formula & symmetry & system & measured & method & remark & average volume per atom [Å³/atom] \\
\hline
trigonal TaPd2P2 & P-3m1, #164 & - & - & AM05 & - & 15.3 \\
rhombohedral Hg2Zn4S5Se & R3m, #160 & - & - & DFT (LDA) & - & 21.1 \\
monoclinic Fe2CoMn3 & P2/m, #10 & - & - & DFT (LDA) & not the ground state; doubtful & 9.8 \\
rhombohedral In3Al4P4As3 & R3m, #160 & - & - & DFT-HSE06 & - & 23.7 \\
hexagonal Zr6Ge2Al & P-62m, #189 & - & - & PET-OMAD-S (machine-learned potential) & - & 20.1 \\
orthorhombic lanthanum(III) selenide & Fddd, #70 & - & - & DFT-PBEsol & - & 33.9 \\
hexagonal TaSnSe2 & P-6m2, #187 & - & - & LAK & - & 25.1 \\
YScB4 & Pmma & 2 + 2 superlattice & - & DFT-PBEsol & - & 10.9 \\
orthorhombic tantalum pentoxide & Cmmm, #65 & - & Ta2O5 (Pmmm): volume 12.73 Å³/atom (diffraction) & DFT-PBEsol & - & 13.8 \\
monoclinic Ba2SrCaO4 & P2/m, #10 & - & - & DFT-PBEsol & - & 17.8 \\
monoclinic WTi4 & C2/m, #12 & - & - & PET-OMAD-S (machine-learned potential) & - & 16.2 \\
monoclinic La4NiPt3Si4 & C2, #5 & - & - & MACE-MPA-0 (machine-learned potential) & - & 22.1 \\
cubic Li3Ga & Fm-3m, #225 & - & - & DFT-HSE06 & - & 16.0 \\
hexagonal Ca3IrAl3Si2 & P-62m, #189 & - & - & DFT-r2SCAN & - & 19.8 \\
YNi2In & P63/mmc & - & - & OFR2 & - & 17.2 \\
orthorhombic CaLaNi2Si4 & Amm2, #38 & at 4 GPa & - & DFT-PBEsol & - & 16.4 \\
cubic GaAl3N4 & P-43m, #215 & +1.5% biaxial strain in the (111) plane & - & DFT-r2SCAN & - & 10.9 \\
rhombohedral Cd3Hg2Se5 & R3m, #160 & - & - & Stillinger-Weber (force field) & - & 27.9 \\
tetragonal LaRh2B2N & I4/mmm, #139 & - & - & DFT-r2SCAN & - & 12.6 \\
TiNb2Si2C5 & P3m1 & - & - & DFT-HSE06 & - & 12.3 \\
rhombohedral Hg2Zn3Se4Te & R3m, #160 & at 4 GPa & - & DFT-r2SCAN & - & 24.9 \\
tetragonal CaY2Pt2Au & I4mm, #107 & - & - & PET-MAD-S 1.6 (machine-learned potential) & - & 22.0 \\
orthorhombic GeSiO4 & Cmmm, #65 & -3% biaxial strain in the (001) plane & - & DFT-PBEsol & - & 8.3 \\
rhombohedral NaLaIn2I6 & R3, #146 & - & - & DFT-PBEsol & - & 43.1 \\
tetragonal LaY2AlC & P4/mmm, #123 & - & - & PET-OMat-S (machine-learned potential) & - & 24.9 \\
monoclinic Y4SeS3Te2 & C2, #5 & - & - & SevenNet-l3i5 (machine-learned potential) & - & 31.1 \\
orthorhombic Cd2TiSe2S2 & Fmm2, #42 & - & - & PET-OMat-S (machine-learned potential) & - & 28.4 \\
orthorhombic Zn2CdHgS3Se & Amm2, #38 & +1.5% biaxial strain in the (100) plane & - & r2SCAN-L & - & 23.9 \\
hexagonal Sc2ZrAl6 & P6/mmm, #191 & - & - & MS0 & - & 18.3 \\
tetragonal Ta4N3 & I4/mmm, #139 & +0.8% uniaxial strain along [001] & - & DFT-r2SCAN & - & 11.8 \\
tetragonal In2GeTe & I-42d, #122 & +1.6% biaxial strain in the (001) plane & - & SG4 & - & 32.5 \\
Mg6SSe2Te3 & Pm & +2.4% biaxial strain in the (100) plane & - & DFT (LDA) & - & 29.1 \\